First-principles data

Formula & Space group & Case & Theory & Result & measured \\
\hline
NaPb3 & Pm-3m & - & PBE+D3(BJ) & atomic volume 29 A^3/atom & volume 29.13 Å³/atom (diffraction) \\
F6 Na1 Rb2 Rh1 & Fm$\bar{3}$m & on the lattice of K2NaRhF6 & SCAN & CBM effective mass 1.98 mₑ & - \\
Al3 N1 P2 & Imm2 & - & DFT-PBEsol & enthalpy of formation -0.7 eV/atom & - \\
Se1 Te1 W1 & R3m & - & DFT (LDA) & enthalpy of formation -0.3 eV/atom & - \\
In1 N2 Sc1 & P$\bar{4}$m2 & - & HSEsol & computed electronic band gap 2.3 eV & - \\
Li2 N2 Si1 & I4/mmm & - & DFT-PBE & CBM effective mass 0.44 mₑ & - \\
N4 Nb2 Ru1 Zr1 & P$\bar{6}$m2 & - & PET-OMAD-S (machine-learned potential) & atomic volume 11 A^3/atom & - \\
Ir2 Pt1 Rh1 & P4/mmm & - & PET-OMat-S (machine-learned potential) & wavenumber of the lowest-lying optical phonon at the Brillouin zone centre (negative if imaginary) 101.3 cm^-1 & - \\